First-principles data

GGA-PBEsol run on CrBC in P-6m2 finished: volume = 7.3 Å³ per atom
GGA-PBE run on orthorhombic YNiGe in Pnma, No. 62 finished: lattice constant a = 6.929 Å, lattice constant b = 4.234 Å, lattice constant c = 7.278 Å; vs experimental value: a = 6.9, b = 4.203, c = 7.287 Å (Guinier powder X-ray diffraction, on the paper's own axes)
GGA-PBE run on Li2CoMn3O8 in R-3m finished: volume = 9.6 Å³ per atom
GGA-PBE run on rhombohedral Mg4TeSe3 in R3m, No. 160 finished: hole mass (harmonic mean over directions) = 0.505 m_e
PBE+D3(BJ) run on orthorhombic In2GaAs3 in Imm2, No. 44 finished: volume = 26.8 Å³ per atom
GGA-PBEsol run on cubic SrRuO3 in Pm-3m finished: magnetic moment = 0.29 μB per atom; vs experimental value: SrRuO3 (Pnma): saturation moment per atom = 0.32 μB
r²SCAN run on Cr3Pt in P63/mmc (remark: doubtful: a missing or small moment may come from starting with too little spin, or none) finished: formation energy = 0.23 eV per atom
SevenNet-0+D3(BJ) (machine-learned potential) run on tetragonal SnZnO2 in P4mm, No. 99 (remark: doubtful: it relaxed to a cell whose proportions differ from the given one's by over 8%) finished: elastic constant C11 = 82.09 GPa, elastic constant C12 = 61.21 GPa, elastic constant C13 = 8.39 GPa, elastic constant C33 = 34.28 GPa, elastic constant C44 = -3.62 GPa
GGA-PBEsol run on Hf2Zr2CN3 in R-3m finished: formation energy = -1.77 eV per atom
GGA-PBE run on rhombohedral Hf3Ge3N8 in R3, No. 146 finished: hole mass (harmonic mean over directions) = 1.458 m_e
PET-MAD-S 1.6 (machine-learned potential) run on monoclinic InScAl2O6 in P21/c, No. 14, biaxially strained by -0.5% in the (001) plane finished: volume = 10.8 Å³ per atom
LAK run on hexagonal nickel monoboride (NiB) in P63/mmc, No. 194, lattice parameters set to RhB values finished: density of states within about 0.2 eV of the Fermi level = 0.588 states/eV per atom, mean Fermi velocity = 4.247 10⁵ m/s, largest spin moment on one atom = 0.000 μB
GGA-PBE run on hexagonal niobium phosphide (NbP) in P-6m2, No. 187 finished: volume = 16.1 Å³ per atom
r²SCAN run on Mo2S3Te in P3m1 finished: theoretical smallest direct gap = 1.035 eV
GGA-PBEsol run on trigonal Cu2ZnSnO4 in P-3m1, No. 164, biaxially strained by +2.25% in the (0001) plane (remark: doubtful) finished: magnetic moment = 0.07 μB per atom
GGA-PBE run on rhombohedral RuIrSi4 in R-3m, No. 166, biaxially strained by +0.5% in the (0001) plane finished: density of states within about 0.2 eV of the Fermi level = 0.543 states/eV per atom, energy relative to the unstrained cell = 0.336 meV/atom, mean in-plane stress, positive in tension = 0.572 GPa
r²SCAN run on hexagonal CaIn2 in P63/mmc, No. 194, biaxially strained by -1.2% in the (0001) plane finished: density of states within about 0.2 eV of the Fermi level = 0.116 states/eV per atom, energy relative to the unstrained cell = 3.351 meV/atom, mean in-plane stress, positive in tension = -1.632 GPa
GGA-PBE run on BiSbTe3, nanosheet finished: electron affinity = 4.28 eV
r²SCAN run on hexagonal tungsten carbide, under +2.4% shear between [1-100] and [11-20] (remark: without LO-TO splitting) finished: highest zone-center phonon = 626 cm⁻¹
mBJ run on BaSrPb2O6 in Pmma, Pmma order with 33% unlike pairs finished: theoretical band gap = 0.52 eV
GGA-PBEsol run on Rb in Im-3m, +3% uniaxial strain along [001] finished: volume = 84.8 Å³ per atom; vs experimental value: unstrained Rb (Im-3m): volume = 88.56 Å³/atom (90 K, diffraction)
optB88-vdW run on cubic LiLu4GaS8 in F-43m, No. 216 finished: formation energy = -1.97 eV per atom
GGA-PBEsol run on In5Ga3 in Pmmm finished: density of states within about 0.2 eV of the Fermi level = 0.426 states/eV per atom
PBE0@PBE run on tetragonal tungstic oxide in P4/ncc, No. 130, biaxially strained by +3.6% in the (001) plane finished: theoretical band gap = 2.77 eV; vs experimental value: unstrained WO3 (phase not stated): band gap = 2.8 eV (indirect, approximate)
GGA-PBE run on monoclinic Cs2LaYZn2Te6 in C2/m, No. 12, -1% [001] uniaxial strain finished: volume = 38.8 Å³ per atom
GGA-PBE run on monoclinic tungsten triselenide (WSe3) in P21/c, No. 14 finished: volume = 33.6 Å³ per atom
r²SCAN run on orthorhombic tantalum(V) oxide (Ta2O5) in Cmmm, No. 65, +1.6% [100] uniaxial strain finished: hole mass (harmonic mean over directions) = 2.143 m_e, energy relative to the unstrained cell = 2.952 meV/atom, uniaxial stress, positive in tension = 4.399 GPa
MACE-MPA-0+D3(BJ) (machine-learned potential) run on beta-gallia finished: volume = 10.7 Å³ per atom; vs experimental value: volume = 10.44 Å³/atom (273 K, diffraction)
GFN1-xTB (tight binding) run on zinc-blende indium(III) nitride, biaxially strained by -3% in the (001) plane (remark: without LO-TO splitting) finished: highest zone-center phonon = 438 cm⁻¹; vs experimental value: InN (F-43m): highest zone-centre phonon = 457 cm⁻¹ (film, Raman scattering)
GGA-PBE run on Ta3Mo2CrN6 in C2/m, -1.5% biaxial strain in the (001) plane finished: volume = 10.0 Å³ per atom
LAK run on cubic BYNO (Ba2YNbO6) in Fm-3m, No. 225, biaxially strained by +1% in the (111) plane finished: volume = 15.9 Å³ per atom; vs experimental value: unstrained Ba2YNbO6 (Fm-3m): volume = 14.99 Å³/atom (diffraction)
HSE06@PBE run on monoclinic PbCdSe2 in Cm, No. 8 finished: theoretical smallest direct gap = 1.793 eV